* BaCo2Ge in P63/mmc, at 1.5 GPa: GGA-PBEsol (remark: doubtful) density of states within about 0.2 eV of the Fermi level 1.328 states/eV per atom
* WSnSeS3, free-standing 2D crystal, fixed WReSeS3 cell: GGA-PBEsol density of states within about 0.2 eV of the Fermi level 0.434 states/eV per atom
* Ta2VWN4 in P3m1, -3.6% biaxial strain in the (0001) plane: LDA density of states within about 0.2 eV of the Fermi level 0.235 states/eV per atom
* SrMoPO2 in P4/mmm, pressure: 4 GPa: MS-B86bl density of states within about 0.2 eV of the Fermi level 0.307 states/eV per atom
* Y3Au2Cd3 in P-62m: SCAN (remark: doubtful) density of states within about 0.2 eV of the Fermi level 0.793 states/eV per atom
* Mn6CAs2 in P-31m, pressure: 10 GPa: HSE03 density of states within about 0.2 eV of the Fermi level 0.355 states/eV per atom, spin polarisation near the Fermi level -0.44 %, largest spin moment on one atom 2.971 μB
* Pd3SnSSe4 in P3m1: LDA density of states within about 0.2 eV of the Fermi level 0.423 states/eV per atom
* AsS2 in P-3m1: MS0 density of states within about 0.2 eV of the Fermi level 0.464 states/eV per atom, mean Fermi velocity 4.725 10⁵ m/s
* TaPd2Ni in I4/mmm: LDA density of states within about 0.2 eV of the Fermi level 0.391 states/eV per atom, mean Fermi velocity 4.654 10⁵ m/s
* WCo2Al in Fm-3m, fixed TaCo2Al cell: r²SCAN density of states within about 0.2 eV of the Fermi level 0.480 states/eV per atom, mean Fermi velocity 3.587 10⁵ m/s, spin polarisation near the Fermi level 87.11 %, largest spin moment on one atom 1.444 μB
* Zn4HgSeTe4 in I4mm: LDA density of states within about 0.2 eV of the Fermi level 0.264 states/eV per atom
* W4IrPt3 in Fmm2, +0.8% axial strain in the [010] direction: GGA-PBEsol density of states within about 0.2 eV of the Fermi level 0.568 states/eV per atom, energy relative to the unstrained cell 1.740 meV/atom, uniaxial stress, positive in tension 4.556 GPa
* Co2Pt2Cu in Imm2: GGA-PBEsol density of states within about 0.2 eV of the Fermi level 1.047 states/eV per atom, spin polarisation near the Fermi level -60.70 %, largest spin moment on one atom 1.763 μB
* YFe2C6 in P-31m: r²SCAN (remark: doubtful: the cell's symmetry or starting geometry may have kept it from a lower structure) density of states within about 0.2 eV of the Fermi level 0.473 states/eV per atom
* Re2S2SeTe, free-standing 2D crystal, fixed W2S2SeTe cell: WC+SOC density of states within about 0.2 eV of the Fermi level 0.430 states/eV per atom
* BaMgZn2 in R3m, -1% axial strain in the [0001] direction: r2SCAN+SOC density of states within about 0.2 eV of the Fermi level 0.693 states/eV per atom, mean Fermi velocity 4.083 10⁵ m/s, energy relative to the unstrained cell 0.402 meV/atom, uniaxial stress, positive in tension -0.479 GPa
* Au6In2Ge in C2/m: SG4 density of states within about 0.2 eV of the Fermi level 0.327 states/eV per atom
* NbS in P-6m2: OFR2 density of states within about 0.2 eV of the Fermi level 0.625 states/eV per atom, mean Fermi velocity 5.560 10⁵ m/s
* UCo4Sn in F-43m: r²SCAN density of states within about 0.2 eV of the Fermi level 1.082 states/eV per atom
* LaNiO3 in Imma: MVS density of states within about 0.2 eV of the Fermi level 0.368 states/eV per atom
* CoIr2Si4 in C2/m, fixed CoIr2Ge4 cell: r²SCAN density of states within about 0.2 eV of the Fermi level 0.293 states/eV per atom, spin polarisation near the Fermi level -3.83 %, largest spin moment on one atom 0.707 μB
* Ca4Ni4AlCd in Pmmm: AM05 (remark: doubtful) density of states within about 0.2 eV of the Fermi level 0.489 states/eV per atom
* PdNi3B2 in Fmm2, -2% uniaxial strain along [100]: GGA-PBEsol density of states within about 0.2 eV of the Fermi level 0.599 states/eV per atom, energy relative to the unstrained cell 3.125 meV/atom, uniaxial stress, positive in tension -5.121 GPa
* MoSi2-type Ti2Pd, +0.5% axial strain in the [001] direction: v2-sregTM density of states within about 0.2 eV of the Fermi level 0.642 states/eV per atom, mean Fermi velocity 4.140 10⁵ m/s
* MgAu2Ga in P6_3/mmc: r2SCAN+rVV10 density of states within about 0.2 eV of the Fermi level 0.206 states/eV per atom
* TaVGe in I4/mmm: WC density of states within about 0.2 eV of the Fermi level 0.601 states/eV per atom
* CsTiI3 in P6_3/mmc, biaxially strained by +2% in the (10-10) plane: MS-PBEl (remark: doubtful: the cells may be in different spin or electronic states, so their differences needn't come from the stated change) density of states within about 0.2 eV of the Fermi level 0.528 states/eV per atom
* Heusler TaCo2Al, biaxially strained by -2% in the (110) plane: vdW-DF-cx density of states within about 0.2 eV of the Fermi level 0.759 states/eV per atom, mean Fermi velocity 2.366 10⁵ m/s, spin polarisation near the Fermi level -4.33 %, largest spin moment on one atom 0.738 μB; vs measured: unstrained TaCo2Al (Fm-3m): ordered moment 0.75 μB (for Co)
* InMn2Rh3 in P4/mmm, +1.6% uniaxial strain along [001], other dimensions held: LAK density of states within about 0.2 eV of the Fermi level 0.617 states/eV per atom, spin polarisation near the Fermi level 36.33 %, largest spin moment on one atom 4.017 μB, energy relative to the unstrained cell 2.515 meV/atom, uniaxial stress, positive in tension 3.417 GPa
* MoOBr2 in C2/m, +3.6% biaxial strain in the (100) plane: r2SCAN+rVV10 density of states within about 0.2 eV of the Fermi level 0.423 states/eV per atom, energy relative to the unstrained cell 43.66 meV/atom, mean in-plane stress, positive in tension 8.507 GPa
* Ti2BAs in Cmcm: HSE06 density of states within about 0.2 eV of the Fermi level 0.330 states/eV per atom
* Au4B in R-3m: HSE06 density of states within about 0.2 eV of the Fermi level 0.261 states/eV per atom